Na₃Fr₂I₅ (space group C2/m), (010) surface, 4.9 Å film; PBEsol; calculated smallest direct gap: 3.612 eV
GeSiO₄ (space group P4̄2₁m), (001) surface, 11.2 Å film; LDA; calculated smallest direct gap: 1.005 eV
GaLaSe₂ (space group Pmc2₁), (010) surface, 11.6 Å film; MS0; calculated smallest direct gap: 1.204 eV
Zn₄CdO₅ (space group I4̄), (100) surface, 3.7 Å film; HSE03; calculated smallest direct gap: 2.529 eV
Hg2ZnO3 (space group Cmc21), (100) surface, 15.8 Å film; HSE06; calculated smallest direct gap: 0.914 eV
CdFrP (space group P4/nmm), (100) surface, 20.2 Å film; HSE06; calculated smallest direct gap: 0.732 eV
SnCdPb₂Te₄ (space group P4mm), (110) surface, 6.3 Å film; HSE06; calculated smallest direct gap: 1.037 eV
Hf2ZrSnS8 (space group Pm), sheet, 2 layers; r²SCAN+rVV10; calculated smallest direct gap: 1.722 eV
CdCu₂GeSeTe₃ (space group Cm), (010) surface, 8.5 Å film; PBEsol; calculated smallest direct gap: 0.951 eV
PbSr₄Se₅ (space group I4/m), (100) surface, 4.9 Å film; HSE06; calculated smallest direct gap: 1.551 eV
SnGe2Se2Te (space group Cmc21), (100) surface, 8.7 Å film; PBEsol; calculated smallest direct gap: 0.858 eV
LuSbI₆ (space group C2), two-dimensional (2D) nanosheet, 3 layers; HISS; calculated smallest direct gap: 3.532 eV
Cd₄BeSSe₄ (space group R3m); N12-SX; calculated smallest direct gap: 1.832 eV
Pb₅STe₄ (space group C2/m); PBEsol; calculated smallest direct gap: 0.553 eV
SnCd₂O₄ (space group C2/m), (010) surface, 8.2 Å film; HISS+SOC; calculated smallest direct gap: 3.016 eV
Cu₂NaKTe₂ (space group P3̄m1), (112̄0) surface, 6.6 Å film; HSE06; calculated smallest direct gap: 2.431 eV
InSbSSe2 (space group P3m1), sheet, 2 layers; LDA; calculated smallest direct gap: 0.796 eV
TlCsTe (space group P3m1), (112̄0) surface, 12.4 Å film; LDA; calculated smallest direct gap: 1.079 eV
CdK₂GeSe₄ (space group I4̄), (100) surface, 11.3 Å film; HSE06; calculated smallest direct gap: 2.535 eV
SiGe (space group Pmma), (100) surface, 7.8 Å film, hydrogen-capped; vdW-DF-cx; calculated smallest direct gap: 1.129 eV
KBr₃ (space group P1̄), (010) surface, 12.3 Å film; LDA; calculated smallest direct gap: 1.141 eV
AlInPSb (space group Cc), (010) surface, 4.2 Å film; PBEsol; calculated smallest direct gap: 1.645 eV
BiSbSe₂Te (space group R3m), two-dimensional (2D) nanosheet, 2 layers; r²SCAN+D4; calculated smallest direct gap: 0.924 eV; vs measured: bulk BiSbSe2Te (tetradymite solid solution, R-3m): band gap = 0.3 eV (77 K, scanning tunneling spectroscopy)
Y₂AsSb (space group P6₃/mmc), (112̄0) surface, 8.3 Å film; HSE06; calculated smallest direct gap: 0.808 eV
Sn₄AuSb₃ (space group Pmn2₁), (010) surface, 8.0 Å film; PBEsol; calculated smallest direct gap: 0.295 eV
Au₅KCs₄ (space group P4/mmm), (110) surface, 11.7 Å film; HSE06; calculated smallest direct gap: 1.222 eV
HfSn2GeO8 (space group Immm), (001) surface, 10.0 Å film; HSE06; calculated smallest direct gap: 2.635 eV
Ba2MgO3 (space group C2/c), (001) surface, 6.2 Å film; HSE06; calculated smallest direct gap: 3.635 eV
ScRbS₂ (space group R3̄m), (112̄0) surface, 5.7 Å film; LDA; calculated smallest direct gap: 1.361 eV
SrGe₂I₆ (space group C2/m), two-dimensional (2D) nanosheet, 1 layer; HSE06; calculated smallest direct gap: 3.249 eV
MoRb₂O₂S₂ (space group C2/c), (001) surface, 8.4 Å film; r²SCAN+SOC; calculated smallest direct gap: 2.794 eV
SnSi₃ (space group Imm2); N12-SX; calculated smallest direct gap: 0.978 eV